Simulation summary

Compound, Symmetry, System, Functional, Remark, Result, experiment
MgHgS2, No. 156, -, GGA-PBEsol, -, atomic volume 24.0 A^3/atom, -
GaNbO4 (gallium orthoniobate), No. 82, -, GGA-PBEsol, doubtful, bulk modulus B0 57 GPa, -
MnPd, P4/mmm, -, HSE, -, atomic volume 15.6 A^3/atom, volume 14.84 Å³/atom (diffraction)
B2 ruthenium monoaluminide, -, uniaxial [111] strain of -3%, vdW-DF-cx, -, basal-plane ρλ 5.578 10⁻¹⁶ Ω m²; c-axis resistivity–mean free path product 5.457 10⁻¹⁶ Ω m²; E_strain 14.16 meV atom⁻¹; uniaxial normal stress (compression negative) -11.85 GPa, -